{"compound": "half-Heusler MgCuSb", "system": "on the lattice of MgRhSb", "method": "DFT-LDA", "DOS within ~0.2 eV of EF [states/eV per atom]": 0.144}
{"compound": "Be1 F1 H1", "space_group": "I212121", "method": "HSE", "calculated band-gap energy [eV]": 7.8}
{"compound": "Laves phase CsBi2", "space_group": "Fd-3m", "method": "DFT-LDA", "remark": "doubtful", "DOS within ~0.2 eV of EF [states/eV per atom]": 0.741}
{"compound": "Mg2RhIn3", "space_group": "R-3m", "method": "BEEF-vdW", "atomic volume [Å3/atom]": 22}
{"compound": "Zr2InAl", "space_group": "P4/mmm", "system": "+1% biaxial strain in the (100) plane", "method": "HSE", "DOS within ~0.2 eV of EF [states/eV per atom]": 0.512, "average Fermi velocity [10⁵ m/s]": 5.196, "ΔE vs. the undeformed cell [meV/atom]": 2.943, "average in-plane normal stress (+ tensile, − compressive) [GPa]": 2.174}
{"compound": "Pd3 W1", "space_group": "P63/mmc", "system": "on the lattice of WRh3", "method": "HSE", "DOS within ~0.2 eV of EF [states/eV per atom]": 0.556}
{"compound": "La1 O1 Ti1 Y2", "space_group": "P4/mmm", "system": "on the lattice of LaY2ZrO", "method": "PBEsol+SOC", "DOS within ~0.2 eV of EF [states/eV per atom]": 1.278, "largest single-site spin moment (m_max) [Bohr magnetons]": 0.692, "largest orbital moment magnitude on any atom [Bohr magnetons]": 0.006}
{"compound": "Cd3 S5 Se1 Zn3", "space_group": "P3m1", "method": "r²SCAN", "hole eff. mass (directional harmonic avg.) [m0]": 0.424}
{"compound": "Na1 S2 Sb1", "space_group": "R3m", "method": "TASK", "calculated Eg^dir [eV]": 1.989, "measured": "Na1 S2 Sb1 (alloy, Fm-3m): smallest direct gap 2.0 eV (film, optical absorption)"}
{"compound": "O2 Sr1", "space_group": "Immm", "system": "at 10 GPa", "method": "vdW-DF3-opt2", "calculated band-gap energy [eV]": 2.1}
{"compound": "Hg1 Mg1 S5 Zn3", "space_group": "R3m", "method": "r²SCAN", "remark": "doubtful: two programs disagree under PBEsol", "c-axis lattice thermal conductivity at 300 K [W/(m·K)]": 0.899}
{"compound": "P1 V1", "space_group": "I41md", "system": "on the lattice of WP", "method": "GGA-PBEsol", "remark": "without LO-TO splitting", "highest phonon wavenumber at q = 0 (without LO–TO splitting) [cm-1]": 360}
{"compound": "Ba1 S3 Zr1", "space_group": "Cmmm", "method": "MACE-MPA-0 (machine-learned potential)", "lowest zone-center optical phonon frequency (negative if imaginary) [cm-1]": 31.83}
{"compound": "CaAg3Ga", "space_group": "I4mm", "method": "GGA-PBEsol", "product of resistivity and electron mean free path along the c direction [10⁻¹⁶ Ω m²]": 11.77}
{"compound": "Na1 Se1", "space_group": "P63/mmc", "method": "DFT-LDA", "heat of formation [eV/atom]": -0.8, "measured": "formation enthalpy -1.005 eV/atom (reaction calorimetry in liquid ammonia)"}
{"compound": "Ba2Zn2SiIn", "space_group": "P-6m2", "method": "GGA-PBEsol", "remark": "without LO-TO splitting", "highest phonon wavenumber at q = 0 (without LO–TO splitting) [cm-1]": 237}
{"compound": "Pd1 Ta4", "space_group": "I4/mmm", "method": "r²SCAN", "lowest zone-center optical phonon frequency (negative if imaginary) [cm-1]": 87.42}
{"compound": "O6 Sb1 Sc1 Zn2", "space_group": "R3", "method": "GGA-PBEsol", "calculated band-gap energy [eV]": 2.6}
{"compound": "S5 Se1 Sn3 Ta1 Te2", "space_group": "Pm", "method": "rVV10", "heat of formation [eV/atom]": -0.5}
{"compound": "Al1 Ni1", "space_group": "Cmmm", "method": "r²SCAN", "atomic volume [Å3/atom]": 14, "measured": "Al1 Ni1 (Pm-3m): volume 11.96 Å³/atom (diffraction)"}
{"compound": "Cl1 H1 Pb1 Se1", "space_group": "C2/m", "method": "rVV10", "heat of formation [eV/atom]": -0.6}
{"compound": "Si6 Ti1 V1 W1", "space_group": "P2", "method": "GGA-PBEsol", "remark": "without LO-TO splitting", "highest phonon wavenumber at q = 0 (without LO–TO splitting) [cm-1]": 438}
{"compound": "Pb1 Si1 Sn2", "space_group": "P3m1", "method": "GGA-PBEsol", "DOS within ~0.2 eV of EF [states/eV per atom]": 0.201, "VRH shear modulus G [GPa]": 19.65, "isotropic Young's modulus in the Voigt–Reuss–Hill (VRH) scheme [GPa]": 51.32, "elastic stiffness c11 [GPa]": 70.10, "elastic stiffness c12 [GPa]": 34.22, "elastic stiffness c13 [GPa]": 24.82}
{"compound": "zincblende HgTe", "system": "+2% uniaxial strain along [111], other dimensions held", "method": "SG4", "calculated band-gap energy [eV]": 0.0, "measured": "unstrained HgTe (F-43m): band gap 0.0 eV (300 K)"}